Calculated properties

Rh6Pt [C2/m], +0.8% uniaxial strain along [010] by DFT-HSE06 -> volume 13.8 Å³ per atom
tetragonal IrNi6Ag [P4/mmm] by HSE12 -> calculated band gap 0.00 eV
orthorhombic Mn2Ni4PtPd [Pmmm], biaxially strained by +2.25% in the (001) plane by DFT-r2SCAN -> net magnetic moment 1.39 μB per atom
rhombohedral ScSiO [R-3m] by RPA@r2SCAN -> formation energy -2.21 eV per atom
rhombohedral OsTlBr6 [R-3m] by DFT-HSE06 -> largest spin moment on one atom 2.118 μB
orthorhombic NbW5Mo [Fmm2], +2% (010) biaxial strain, out-of-plane dimension fixed by DFT-HSE06 -> calculated band gap 0.00 eV
trigonal Ta2CrGe3C6 [P3m1] by DFT-PBEsol -> lowest optical phonon at the zone centre (negative if imaginary) 42.90 cm⁻¹
CaSnSeO6 [P312] by DD-PBE0 -> calculated band gap 5.13 eV
monoclinic Ga5AlN2As4 [Cm], uniaxial [001] strain of -3% by DFT-PBEsol (remark: doubtful: the average over energy may be far from the value at the Fermi level itself, and can even change the other way) -> density of states within about 0.4 eV of the Fermi level 0.047 states/eV per atom
Ba4Zn2Al [R-3m] by MACE-MPA-0 (machine-learned potential) -> formation energy -0.08 eV per atom
orthorhombic Pb2MgGeS4 [Pmm2] by DFT-HSE06 -> calculated smallest direct gap 0.504 eV
rhombohedral LuSiO [R-3m] by DFT-HSE06 -> formation energy -2.23 eV per atom
monoclinic C6N6O3 [P21], biaxially strained by +1.5% in the (001) plane by r2SCAN+D3(BJ) (remark: doubtful: the cell may not be fully relaxed) -> strain normal to the (001) plane -1.079 %
rhombohedral ZnTiO3 [R32] by RPA@r2SCAN -> energy relative to the R-3 order with 25% unlike pairs 46.67 meV/atom
tetragonal VRh2 [I4/mmm] by TM -> formation energy -0.29 eV per atom
orthorhombic CoNiAgCu [Pmm2], uniaxial [001] strain of -0.5% by DFT-r2SCAN -> volume 12.7 Å³ per atom
monoclinic C4H8N2O3 [P21], under an applied pressure of 3 GPa by evGW@r2SCAN -> calculated smallest direct gap 8.462 eV
tetragonal SrCuIn3 [I4mm] by HSEsol (remark: without LO-TO splitting) -> highest zone-center phonon frequency 188 cm⁻¹
HfTa2Te6 [C2/m] by r2SCAN+D3(BJ) -> calculated band gap 0.00 eV
orthorhombic PdCuPTe2 [Cmc21] by mBEEF -> density of states within about 0.2 eV of the Fermi level 0.315 states/eV per atom
monoclinic ordered Mo0.75W0.25O3 [Cm] by DFT-r2SCAN (remark: doubtful: it includes the strain energy of another functional's geometry) -> formation energy -2.12 eV per atom
rhombohedral NaBrF6 [R-3m] by PET-MAD-S 1.6 (machine-learned potential) -> volume 13.4 Å³ per atom
monoclinic Pd3Au2In2 [C2/m], same cell size and shape as Pd3Cu2In2 by BEEF-vdW -> density of states within about 0.2 eV of the Fermi level 0.324 states/eV per atom
tetragonal AgPbSeF [P4/nmm], biaxially strained by +1% in the (001) plane by DFT-PBEsol (remark: doubtful: two programs disagree under PBEsol) -> mean electron effective mass 0.31 electron masses
cubic TiSi [P213] by r2SCAN+rVV10 -> volume 15.2 Å³ per atom
MgZr2Pt9 [P4/mmm] by HISS -> volume 15.6 Å³ per atom
Fe3PtNi4 [C2/m], -4.5% biaxial strain in the (010) plane by LDA+SOC -> net magnetic moment 1.30 μB per atom
triclinic C24H12B2N4S4 [P-1], under an applied pressure of 0.5 GPa by vdW-DF3-opt1 -> volume 11.3 Å³ per atom [expt.: C24H12B2N4S4 (P-1) at ambient pressure: volume 12.65 Å³/atom (173 K, diffraction)]
hexagonal TiCu3Al2 [P63/mmc] by SevenNet-0 (machine-learned potential) -> volume 13.7 Å³ per atom
monoclinic Al2SeSCl2 [Pm] by G0W0+BSE -> median energy of the optical transitions 8.706 eV
CdGa2PbAs4 [I-42m] by PET-OMat-S+D3(BJ) (machine-learned potential) -> shear modulus (Hill average) 24.38 GPa, Young's modulus (Hill average) 63.70 GPa, elastic constant C11 73.49 GPa, elastic constant C12 46.40 GPa, elastic constant C13 43.37 GPa, elastic constant C33 80.79 GPa
BaBiO3 [P-1] by DFT-HSE06 (remark: doubtful: it includes the strain energy of another functional's geometry) -> formation energy -1.83 eV per atom